Task: estimate the BLYP result for the (11-20) surface plane of trigonal MgZnO2 (magnesium zinc oxide) in P3m1 (4.9 Å film).
Answer: electron affinity 3.2 eV

Task: estimate the DFT-LDA result for a neutral H interstitial in Hf2ZrTiO8 in I-4 (24-atom cell) (remark: doubtful).
Answer: net spin moment of the cell 0.279 μB and largest spin moment on one atom 0.461 μB

Task: estimate the r2SCAN meta-GGA result for tetragonal KAlTe2 (potassium aluminum telluride) in I4/mcm (under -2% of biaxial strain in the (001) plane).
Answer: calculated widest gap near the Fermi level 2.037 eV and calculated gap between filled and empty levels 2.037 eV

Q: What does DFT (PBE) give for rhombohedral AsIMg2 in R3m (remark: doubtful)?
A: The hole mass (harmonic mean over directions) is 0.335 m_e.

Q: What does DFT (PBEsol) give for a neutral vacant Mn site (Va_Mn) in Heusler InMnNi2 (32-atom cell)?
A: The mean outward shift of the defect site's first shell of neighbours is 0.044 Å and the largest shift of a host atom is 0.050 Å.

Task: estimate the MACE-MPA-0 (machine-learned potential) result for the (001) surface of rutile SnO2 in P42/mnm (9.6 Å film).
Answer: surface energy 1.8 J/m²

Q: What does MACE-MPA-0 (machine-learned potential) give for a neutral Cl-on-I antisite (3-fold site) in KICl2 in P21/c (32-atom cell, from the pure elements)?
A: The formation energy is 0.4 eV.

Task: estimate the rev-vdW-DF2 result for orthorhombic GePd2Si (100) in Pmn21 (5.2 Å film) (remark: doubtful: it includes the strain energy of another functional's geometry).
Answer: surface energy 1.4 J/m²

Task: estimate the r2SCAN+SOC result for the (101) surface of TiSb2 in I4/mcm (4.3 Å film) (remark: doubtful: it includes the strain energy of another functional's geometry).
Answer: surface energy 0.9 J/m²

Task: estimate the DFT (PBE) result for a (0001) slab of intermetallic Ni2In3 (about 10 Å thick, with Au for the outermost In).
Answer: calculated band gap 0.0 eV

Q: What does DFT (PBEsol) give for a (11-20) film of Ta2CS (about 8 Å thick (on the ordered crystal's own axes), with B for the outermost C)?
A: The mean distance to the nearest neighbour is 2.239 Å, the height between the outermost atoms is 6.863 Å and the distance from a replaced site to the nearest atom of the rest of the film is 2.216 Å.

Experiment gives HfSiO4 (I41/amd) a volume of 10.73 Å³/atom (diffraction).
Task: estimate the DFT (PBEsol) result for HfSiO4 in I41/amd (remark: doubtful).
Answer: volume 11 Å³ per atom

Task: estimate the PET-OMat-S (machine-learned potential) result for trigonal intermetallic Ti2Nb2MnFe7 in P3m1.
Answer: bulk modulus 117 GPa

Q: What does vdW-DF-C09 give for the (10-11) surface of hcp Y in P63/mmc (5.4 Å film)?
A: The density of states within about 0.2 eV of the Fermi level is 2.229 states/eV per atom.

Q: What does r2SCAN meta-GGA give for Sc substituting for Ti (14-fold site) in Ti3Ta3Ru4Cu2 in P-3m1 (8.33% Sc)?
A: The density of states within about 0.4 eV of the Fermi level is 0.501 states/eV per atom.

Experimentally, AlP (phase not stated) has a smallest direct gap of 3.62 eV (77 K).
Task: estimate the revTPSS result for rhombohedral AlP (aluminum phosphide) in R-3m.
Answer: calculated smallest direct gap 0.829 eV